tetragonal WGe2 (I4/mmm), compare: elements by DFT (PBE) → volume in PBE 15.44 Å³ per atom, formation energy in PBE 0.075 eV per atom
cubic ZnSc2Se4 (Fd-3m), compare: mixture by DFT (PBE) → volume in PBE 24.21 Å³ per atom, formation energy in PBE -1.411 eV per atom
hexagonal IrTeBr (P6_3mc), compare: mixture by DFT (PBE) → volume in PBE 29.85 Å³ per atom, formation energy in PBE -0.229 eV per atom
tetragonal TiH2, compare: elements by DFT (PBE) → volume in PBE 7.18 Å³ per atom, formation energy in PBE -0.494 eV per atom; vs experiment: volume = 7.25 Å³/atom (diffraction), formation enthalpy = -0.4985 eV/atom (298.15 K)